crystal & space group & system & theory & remark & result & lab value \\
\hline
Ca3V2O8 & C2/m & (201) surface & RPBE & relaxed again to an a axis 6% longer than its try's & adsorption energy of H by RPBE 0.56 eV & - \\
La3Ni2Cu3 & Cmcm & species: Cl2 F2 O2 & r2SCAN & - & energy given off on taking up Cl2 7.87 eV per molecule; mass that the first step takes up as Cl2 2.7 %; energy given off on taking up F2 11.87 eV per molecule; mass that the first step takes up as F2 4.9 %; energy given off on taking up O2 11.97 eV per molecule; mass that the first step takes up as O2 2.1 % & - \\
lithium niobate-type zinc metagermanate & - & - & r2SCAN+rVV10 & - & energy of formation -1.76 eV/atom & - \\
orthorhombic GdIr₂B₂ & No. 70 & - & r2SCAN & - & volume 14.7 Å³/atom & volume 14.56 Å³/atom (diffraction) \\
alpha-cristobalite silica & - & - & HSE06 & - & calculated least direct gap 7.63 eV & SiO2 (P42/mnm): optical gap 8.75 eV (single crystal, 290 K, optical absorption threshold) \\
ZrTa5C5 & C2/m & (010) surface & r2SCAN & - & surface energy 1.86 J/m2 & - \\
cubic antiperovskite Ca₃BiN & - & (1 0 0) facet & r2SCAN & on (100), with the saddle 0.11 eV below the gas & barrier to splitting gaseous H2 in r2SCAN 0 eV & - \\
tetragonal lead diselenide (PbSe₂) & No. 140 & - & HSE06 with spin-orbit coupling & - & calculated band gap 0.00 eV & - \\
monoclinic Sr₂GeTe₂S₂ & No. 11 & - & r2SCAN+rVV10 & - & elongation of the equilibrium shape 1.07; flatness of the equilibrium shape 1.223; share of the equilibrium shape on its main form of face 39 %; mean surface energy of the equilibrium shape 0.41 J/m²; formation energy of a 5 nm particle -1.325 eV per atom; sphericity of the equilibrium shape 0.88 & - \\
hexagonal Sc₃In & - & (30-31) facet & r2SCAN & - & surface energy 1.27 J/m2 & - \\
monoclinic Bi₂OF₄ & No. 15 & - & r2SCAN & - & density 8.61 g/cm³; energy above competing phases 0 meV/atom; cohesive energy 3.90 eV/atom & - \\
triclinic Ag₁₆In₁₅NbTe₂₄Se₈ & No. 1 & - & r2SCAN+rVV10 & - & density 5.90 g/cm³; energy above competing phases 41 meV/atom; cohesive energy 3.14 eV/atom & - \\
tetragonal TaOs₂ & No. 141 & - & PBEsol & - & energy of formation -0.18 eV/atom & - \\
tetragonal scandium tellurate (Sc₂TeO₆) & No. 136 & - & r2SCAN & - & density 4.90 g/cm³; energy above competing phases 11 meV/atom; cohesive energy 5.73 eV/atom & - \\
monoclinic BiSb₇Te₁₂ & No. 12 & Nᵢ center & the study of a defect (r2SCAN+rVV10, against HSE06's band edges) & - & defect's formation energy in mid-gap, under the growth that favours it 2.96 eV; interstitial's formation energy in mid-gap, from its element 1.93 eV & - \\
quartz-type aluminum arsenate & - & - & HSE06 & - & calculated least direct gap 6.34 eV; calculated band gap with spin-orbit coupling 6.28 eV & - \\
tetragonal Ga₂SiSe & No. 122 & Niᵢ center & r2SCAN, against HSE06's band edges & - & defect's donor level, below the conduction-band bottom 1.15 eV; defect's acceptor level, above the valence-band top 1.73 eV; defect's deepest level, from the nearer band edge 0.61 eV & - \\
monoclinic AgCuHgSiSe₄ & No. 7 & - & HSE06 & - & calculated band gap 1.00 eV & - \\
beta-bismuth ferrite & - & (1 0 0) facet & r2SCAN+U & - & surface energy 0.84 J/m2 & - \\
CaBi2O(BO3)2 & Pnma & - & HSE06 & - & volume 13.2 Å³/atom & - \\
monoclinic ZnPSeS₂ & No. 12 & - & HSE06 & - & calculated least direct gap 3.10 eV & - \\
tetragonal ErAgSn₂ & No. 123 & - & r2SCAN+rVV10 & 4f levels left out & calculated band gap 0.00 eV & - \\
triclinic Sr₈Y₃Cu₈BeNb₄O₃₂ & No. 1 & - & r2SCAN+U & the magnetic order is undecided & net moment 0.02 μB/atom & - \\
cubic Ti₃AlC₄ & No. 221 & dilute Li solute & r2SCAN & - & heat of solution of Li 0.05 eV; heat of solution of Li at saturation 0.36 eV; change of volume by one atom of Li 8.2 Å³ & - \\